First-principles data

In3PAs2 (I-4m2) by PET-OMAD-S (machine-learned potential) → volume 27.3 Å³ per atom
Sn3SiSe8 (P-3m1, no. 164) by MACE-MPA-0+D3(BJ) (machine-learned potential) → volume 24.6 Å³ per atom
TaPtS4 (P2/m), at 2 GPa by LDA → volume 17.7 Å³ per atom
HfTiO4 (P-4m2) by SevenNet-0 (machine-learned potential) → volume 10.7 Å³ per atom
Si5C4Ge (Cm, no. 8), (001) plane strained biaxially by +2.4% by PET-OMAD-S (machine-learned potential) → volume 12.3 Å³ per atom
Hf5TiN6 (P4/mmm, no. 123), uniaxial strain ε = -2% along [100] by PBEsol → volume 11.0 Å³ per atom
IrCu2Al3 (Cmmm, no. 65), (001) plane strained biaxially by +1.2% by LDA → volume 12.8 Å³ per atom
Na3AsS4 (P-421c), +1.2% biaxial strain in the (100) plane by PBE → volume 23.1 Å³ per atom
CaMgCuS3 (P-6, no. 174), uniaxial strain ε = +3% along [0001] by PBE → volume 21.5 Å³ per atom
Hf2ZrTiO8 (Cm, no. 8), 8 GPa by r²SCAN → volume 12.9 Å³ per atom
AgPt2ScO4 (Immm, no. 71) by PBE (remark: doubtful: it relaxed to a cell whose proportions differ from the given one's by over 8%) → volume 12.6 Å³ per atom
OsFe3B8 (Amm2) by LDA → volume 7.7 Å³ per atom
Sn5Ge11 (P3m1), at 2 GPa by r²SCAN → volume 25.7 Å³ per atom
AsSbSTe2 (R3m, no. 160) by PBE+D3(BJ) → volume 26.5 Å³ per atom
PbB2SnO6 (R-3, no. 148) by PBE → volume 12.6 Å³ per atom
cubic CsSnBr3 (Pm-3m), +2.4% biaxial strain in the (111) plane by PBEsol → volume 38.7 Å³ per atom
Ge2Sb2S5 (Cm, no. 8), (001) plane strained biaxially by +1% by r²SCAN → volume 24.4 Å³ per atom
Co3Au3InSn (Pmm2) by LDA → volume 16.3 Å³ per atom
Hf5S3Se7 (P3m1) by rev-vdW-DF2 → volume 24.1 Å³ per atom
ZrTaSiGe (Pmmm, no. 47) by PBE → volume 17.6 Å³ per atom
CdHgZnTe3 (Imm2) by r²SCAN → volume 33.0 Å³ per atom
ReO3-type tungsten(VI) oxide by PBEsol → volume 13.8 Å³ per atom; vs observed: WO3 (P21/c): volume = 13.22 Å³/atom (diffraction)
Al2PSb (R3m, no. 160), 4 GPa by PBEsol → volume 23.3 Å³ per atom
BaPbHf2O6 (P4/mmm), -3% biaxial strain in the (001) plane by MACE-MPA-0 (machine-learned potential) → volume 14.0 Å³ per atom